Simulation summary

Formula, Space group, System, measured, Method, Result
Al3As2Sb, P3m1, -, -, r2SCAN, formation energy -0.48 eV/atom
GeSi2O6, C2, -, -, LDA, atomic volume 12.1 Å³/atom
HfZrSe10, -, "2D sheet, +1% in-plane biaxial strain", -, PET-MAD-S 1.6 (machine-learned potential), total energy per atom referenced to zero strain 1.508 meV per atom; mean normal membrane stress (tension positive) 0.612 N/m
Ca2TiNbO6, P4/mmm, at the lattice parameters of Sr2TiNbO6, -, PBE, density of electronic states g(E) within roughly 0.2 eV on either side of the Fermi level 0.213 states/eV per atom
In4C2Sn, R3m, -, -, rev-vdW-DF2, density of electronic states g(E) within roughly 0.2 eV on either side of the Fermi level 0.299 states/eV per atom
CsGeClI2, P4/mmm, -, -, GW (G₀W₀@PBE), calculated Eg 0.71 eV
HfNi2, Fd-3m, at the lattice parameters of HfW2, -, PBE, average nearest-neighbour interatomic distance 2.849 angstrom; average Ni-site bond length (6 nearest neighbors) 2.694 angstrom
SnGeO4, Cmmm, uniaxial [001] strain of +3%, -, HSEsol, calculated lowest direct band-gap energy E_dir 2.516 eV
AgInTe2, I-42d, -, -, PBE, ΔE (vs. R3m phase) -50.72 meV per atom
galena (lead sulphide), -, +1% (001) biaxial strain, -, LDA, total energy per atom referenced to zero strain 2.642 meV per atom; average in-plane stress (σxx + σyy)/2 (tensile > 0) 1.668 GPa
InAlO3, R3c, uniaxial [1-100] strain of +1%, -, PBEsol, atomic volume 10.3 Å³/atom
InGaAl2P4, R3m, -, -, WC, calculated lowest direct band-gap energy E_dir 1.165 eV
GaAl2As2P, Cm, uniaxial [100] strain of +3.6%, -, HSE06@PBE, calculated Eg 1.88 eV
α-beryllium dichloride, -, "(001) biaxial strain, ε∥ = +3.6%, ε⊥ = 0", -, r2SCAN+D3(BJ), average electron effective mass 0.54 m_0
ReB4, Immm, -, -, PBEsol, density of electronic states g(E) within roughly 0.2 eV on either side of the Fermi level 0.210 states/eV per atom
MgZn3O4, Cm, -, "Mg0.25Zn0.75O (alloy, wurtzite, P63mc): band gap 3.8 eV (film, 300 K, optical absorption)", HSE06@PBE, calculated Eg 3.13 eV